According to HSE06, ReB2-type RuB2 (-1% strain applied along the [0001] axis) has a V/N of 8.7 A^3/atom. Experimentally, unstrained RuB2 (Pmmn) has a volume of 8.97 Å³/atom (diffraction).
At the rigid-ion Morse (force field) level, NiAs-type BaO ((11-20) biaxial strain, ε = -2%) shows an energy relative to the unstrained structure of 5.033 meV atom⁻¹ and a direction-averaged in-plane stress σ_ip (positive for tension) of -1.906 GPa.
According to PET-MAD-S 1.6 (machine-learned potential), Hg2STe [I-42d] has a V/N of 30.5 A^3/atom.
At the MS-PBEl level, CoNiAgIr [Pmm2, orthorhombic] (+0.5% strain applied along the [010] axis) shows a N(E) within ~0.2 eV of E_F of 0.877 states/eV per atom, a Fermi-surface average of v_F of 3.190 10⁵ m/s, a spin polarization ratio near the Fermi energy of -37.04 %, a maximum spin magnetic moment on a single atom of 2.064 μ_B, an energy relative to the unstrained structure of 0.106 meV atom⁻¹ and a longitudinal stress in uniaxial tension (+) or compression (−) of 1.027 GPa.
According to PET-OMAD-S (machine-learned potential), HgCd4SSe4 [R3m, rhombohedral] has a formation energy from the elements of -0.50 eV atom⁻¹.
According to PBEsol+SOC, MnTa2O6 [C2/m, monoclinic] has a maximum spin magnetic moment on a single atom of 4.474 μ_B and a maximum magnitude of the site-projected orbital moment of 0.005 μ_B.
According to PBEsol, Ti3Rh5 [P4/mmm, tetragonal] has a V/N of 14.4 A^3/atom. When Ti3Rh5 (Pbam) is measured, the volume is 14.24 Å³/atom (diffraction).
At the PBEsol level, Sc2NiSb [Amm2, orthorhombic] shows a V/N of 19.5 A^3/atom.
At the PBEsol level, CsAlC2O6 [R-3, rhombohedral] shows a V/N of 13.0 A^3/atom.
At the r2SCAN level, Ti4InC2P [P-6m2, hexagonal] shows a V/N of 13.8 A^3/atom.
At the PET-OMat-S (machine-learned potential) level, SrAg5 [P6/mmm, hexagonal] shows a frequency of the lowest Γ-point optical mode (negative values denote imaginary frequencies) of 44.90 1/cm.
According to HSE06, rutile VO2 [P42/mnm, tetragonal] has a frequency of the lowest Γ-point optical mode (negative values denote imaginary frequencies) of -201.1 1/cm.
According to PBEsol, BaPdAlSi2 [I-4m2, tetragonal] has a basal-plane resistivity scaling figure of merit (ρ_0λ) of 18.33 10⁻¹⁶ Ω m², a c-axis resistivity scaling figure of merit (ρ_0λ) of 28.80 10⁻¹⁶ Ω m², a ν_H of 0.257, an isotropic aggregate V_P of 5.284 km/s, a v_t (polycrystal) of 3.021 km/s and a θ_D^el of 371.3 K.
At the MACE-MPA-0 (machine-learned potential) level, NbAuAl [P-6m2, hexagonal] shows a V/N of 16.9 A^3/atom.
According to r2SCAN+D3(BJ), monoclinic As2Se3 [P21/c] (+1.5% biaxial strain in the (010) plane) (remark: without LO-TO splitting) has a maximum zone-center phonon frequency (no LO-TO splitting) of 283 1/cm.
At the HSE06 level, GeClBr [C2/m, monoclinic] (pressure: 1 GPa) shows a theoretical smallest valence-to-conduction band gap at the same k-point of 3.220 eV.
At the PBE0+SOC level, Lu2HfO5 [C2/c, monoclinic] shows a theoretical band-gap energy of 6.94 eV.
At the LAK level, MnPbAl2 [I4/mmm, tetragonal] shows a N(E) within ~0.2 eV of E_F of 0.358 states/eV per atom, a Fermi-surface average of v_F of 9.936 10⁵ m/s, a spin polarization ratio near the Fermi energy of 6.59 % and a maximum spin magnetic moment on a single atom of 3.932 μ_B.
At the PBEsol level, SrCaPb2TeSe3 [Pm, monoclinic] shows a direction-averaged hole mass m_h (harmonic mean) of 0.295 m_0, a G_H of 26.58 GPa, an aggregate Young's modulus Y (VRH) of 67.21 GPa, a max. Γ phonon freq. (computed cell) of 187.7 1/cm, a ν_H of 0.264 and an isotropic aggregate V_P of 3.614 km/s.
According to PBEsol, In2AlGaB2N6 [P1, triclinic] (pressure: 3 GPa) has a static ε_r of 11.9.
At the PBEsol+D3 level, Cs2Ga2BrCl5 [P1] (-1% biaxial strain in the (001) plane) shows a theoretical band-gap energy of 3.56 eV.
According to PBEsol, BeCd4STe4 [Imm2, orthorhombic] has a max. Γ phonon freq. (computed cell) of 451.5 1/cm.
At the r2SCAN level, YMg3 [P63/mmc, hexagonal] (cell parameters taken from YAl3) shows a N(E) within ~0.2 eV of E_F of 0.562 states/eV per atom.
At the r2SCAN level, TiMo2Si2C5 [P3m1, trigonal] shows a N(E) within ~0.2 eV of E_F of 0.348 states/eV per atom.